{"compound": "RhAs", "space_group": "Pnma", "system": "+0.8% uniaxial strain along [001]", "method": "r2SCAN", "volume [A^3/atom]": 15.7, "experiment": "unstrained RhAs (Pnma): volume 15.09 Å³/atom (diffraction)"}
{"compound": "Hf2VPb", "space_group": "P4/mmm", "method": "revTPSS", "density of states within about 0.2 eV of the Fermi energy [states/eV per atom]": 0.796, "Fermi velocity averaged over the Fermi surface [10⁵ m/s]": 3.208}
{"compound": "monoclinic TiZn2Al5", "space_group": "C2/m", "method": "PBEsol", "density of states within about 0.2 eV of the Fermi energy [states/eV per atom]": 0.342}
{"compound": "rhombohedral InGa5B2P8", "space_group": "R3m", "system": "+1.6% uniaxial strain along [0001], other dimensions held", "method": "PET-OMAD-S (machine-learned potential)", "strain-induced change in total energy [meV per atom]": 2.912, "stress along the uniaxial loading direction (positive for tension) [GPa]": 3.095}
{"compound": "gamma-Cu3Sn", "space_group": "Fm-3m", "system": "at 12 GPa", "method": "r2SCAN", "density of states within about 0.2 eV of the Fermi energy [states/eV per atom]": 0.188, "Fermi velocity averaged over the Fermi surface [10⁵ m/s]": 13.45}
{"compound": "rhombohedral Ga5Al2P5Sb2", "space_group": "R3m", "method": "vdW-DF-cx", "theoretical E_gap [eV]": 0.00}
{"compound": "tetragonal Cr2FeNi3", "space_group": "P4/mmm", "method": "HSE06", "remark": "doubtful: it includes the strain energy of another functional's geometry", "formation energy per atom [eV per atom]": 0.40}
{"compound": "SnSi2O6", "space_group": "C222", "system": "-1.2% biaxial strain in the (001) plane", "method": "r2SCAN", "electron effective mass m* [m0]": 0.62}
{"compound": "orthorhombic Cd2Zn3S2Se3", "space_group": "Imm2", "method": "AM05", "formation energy per atom [eV per atom]": -0.64}
{"compound": "CaMg5Se6", "space_group": "C2/m", "method": "r2SCAN", "formation energy per atom [eV per atom]": -1.59}
{"compound": "trigonal NaLi2AcP2", "space_group": "P-3m1", "system": "+0.8% uniaxial strain along [0001]", "method": "HSE12", "strong optical absorption onset E_onset at 10 μm⁻¹ [eV]": 2.306, "spectral reflectance at 589 nm [%]": 30.42, "refractive index n (λ = 589 nm)": 3.456, "Im(ñ) at 589 nm": 0.117, "refractive index n (λ = 193 nm)": 2.277, "Im(ñ) at 193 nm": 2.537}
{"compound": "hexagonal Co2In", "space_group": "P63/mmc", "method": "PBEsol", "lowest optical-branch frequency at the BZ center (negative for an imaginary mode) [cm-1]": -103.8}